Simulation summary

| Compound | Symmetry | Case | Theory | Remark | Result | measured |
|---|---|---|---|---|---|---|
| LuMn4Al8 | I4/mmm | at p = 4 GPa | DFT (r2SCAN) | - | cell volume per atom 13.8 Å³ per atom | - |
| TaMoSe4 | Pm | - | rev-vdW-DF2 | - | D_calc 7.804 g/cm³; average distance from each atom to its closest neighbor 2.563 Å; cell length a 5.874 Å; unit-cell parameter b 3.384 Å; cell parameter along the c axis 6.647 Å; conventional unit cell angle β 107.3 ° | - |
| α-AlF3 | R-3c | +3% biaxial strain in the (0001) plane, other dimensions held | DFT (PBEsol) | - | lowest ω_opt(Γ) (< 0 if imaginary) 19.79 cm⁻¹; orientationally averaged electronic relative permittivity ε_r,∞ 1.924; long-wavelength index of refraction (isotropic average) 1.387; birefringence Δn (n_e − n_o) -0.004 | unstrained AlF3 (R-3c): refractive index = 1.38 (at 589 nm) |
| zirconium silicon telluride | P4/nmm | -2% strain applied along the [110] axis | PET-OMAD-S+D3(BJ) (machine-learned potential) | - | lowest ω_opt(Γ) (< 0 if imaginary) 97.11 cm⁻¹ | - |
| low quartz (silica) | - | - | rSCAN | - | cell volume per atom 12.6 Å³ per atom | volume = 12.56 Å³/atom (diffraction) |
| GeCSi2O8 | C2 | - | MACE-MPA-0 (machine-learned potential) | - | cell volume per atom 12.5 Å³ per atom | - |
| ScInGa2O6 | R3 | +0.8% equibiaxial strain in (0001) | DFT (PBE) | - | strain energy E_s 1.446 meV atom⁻¹; mean in-plane stress σ_∥ (positive = tensile) 2.789 GPa | - |
| Zr3TiO6Te2 | Pm | +0.8% equibiaxial strain in (010) | DFT (PBE) | - | mean density of states in a window of roughly ±0.4 eV centred on E_F 0.144 states/eV per atom; strain energy E_s 0.577 meV atom⁻¹; mean in-plane stress σ_∥ (positive = tensile) 0.870 GPa | - |
| 8H-zinc sulfide | - | - | DFT (r2SCAN) | - | cell volume per atom 19.6 Å³ per atom | volume = 19.71 Å³/atom (8-layer polytype, diffraction) |
| W3Mo | P2/m | +1.5% uniaxial strain along [100], other dimensions held | DFT (PBEsol) | - | mean density of states in a window of roughly ±0.2 eV centred on E_F 0.494 states/eV per atom; uniaxial stress (tension positive) 7.106 GPa | - |
| ScSbSeTe2 | Cm | - | DFT (PBEsol) | doubtful | average electron effective mass 0.57 m0 | - |
| Co2Pt3Al5 | Cmmm | - | DFT (PBEsol) | - | total magnetic moment per atom 0.13 μB/atom | - |
| Sn4S2TeSe | Pm | +2.4% equibiaxial strain in (001) | DFT-LDA | - | m_h* (harmonic average over directions) 1.113 m0 | - |
| GeSSe | - | two-dimensional crystal, in-plane ε_xx = ε_yy = +1% | hybrid DFT (HSE06) | doubtful: it includes the strain energy of another functional's geometry | strain energy E_s 6.775 meV atom⁻¹ | - |
| Hf2ZrSnO8 | I-42m | - | DFT (r2SCAN) | - | cell length a 5.063 Å; cell parameter along the c axis 10.49 Å; D_calc 8.579 g/cm³; average distance from each atom to its closest neighbor 2.029 Å | - |
| Y2InN3 | Immm | - | DFT (PBE) | doubtful | m_h* (harmonic average over directions) 0.550 m0 | - |